[PET-OMAD-S (machine-learned potential)] CsCaH3 (caesium calcium hydride) (Pm-3m): v_L (polycrystal) = 4.126 km/s, polycrystalline transverse sound velocity = 2.659 km/s, Θ_D (elastic) = 327.5 K
[PET-MAD-S 1.6 (machine-learned potential)] Ba (elemental barium) (Im-3m), +2.4% uniaxial deformation along [111]: strain energy per atom = 2.037 meV atom⁻¹, uniaxial stress σ (positive in tension) = 0.426 GPa
[PET-OMAD-S (machine-learned potential)] Al3AsSb2 (P3m1), -3% uniaxial deformation along [0001]: orientation-averaged phonon thermal conductivity at 300 K = 24.68 W/(m K), lattice thermal conductivity perpendicular to the c axis at 300 K = 26.67 W/(m K), κ_ph ∥ c at 300 K = 20.70 W/(m K), Tr(κ_L)/3 at 300 K with zero isotopic mass variance = 24.98 W/(m K)
[DFT (PBE)] SnS (stannous sulfide) (P4_2/mmc), lattice parameters set to PtS values: theoretical E_g = 0.00 eV; vs experimental value: unstrained SnS (orthorhombic (GeS-type, Pnma)): band gap 1.16 eV (single crystal, 20 K, x-polarised optical absorption)
[DFT (PBEsol)] α-quartz silicon(IV) oxide (P3_121), biaxially strained by +1% in the (0001) plane, cell otherwise fixed: strain energy per atom = 0.225 meV atom⁻¹, half-trace of the in-plane stress tensor (compression negative) = 0.781 GPa
[PBE+D4] In2PAs (P3m1): atomic volume = 27.3 Å^3/atom
[PET-OMAD-S (machine-learned potential)] alpha-gallium(III) fluoride: Voigt–Reuss–Hill shear modulus = 44.21 GPa, E_Hill = 94.69 GPa, C11 = 83.01 GPa, C12 = -19.95 GPa, C13 = 31.72 GPa, C33 = 125.0 GPa
[BLYP] YP (yttrium(III) phosphide) (Fm-3m): D(E) averaged from about 0.2 eV below to about 0.2 eV above E_F = 0.087 states/eV per atom